DFT results

TiSb2(101) surface (space group I4/mcm, tetragonal), d_slab = 10.8 Å by PBEsol -> mean distance to the nearest neighbour 2.792 Å, distance between the film's outermost nuclei 9.405 Å, shortest distance between two atoms 2.743 Å
AgInTe2 (space group R-3m, rhombohedral) by optB88-vdW (remark: doubtful: it includes the strain energy of another functional's geometry) -> formation energy -0.1 eV per atom; vs expt.: AgInTe2 (I-42d): formation enthalpy = -115 kJ/mol (at 298 K, by electromotive force measurements)
Sn2GeSi (space group R3m), (11-20) surface, 8.6 Å film, hydrogen-capped by r²SCAN -> ionization energy 4.7 eV
ilmenite-type MgGeO3 (space group R-3), (0001) surface, 13.8 Å film by LDA (remark: doubtful: it includes the strain energy of another functional's geometry) -> surface energy 1.3 J/m²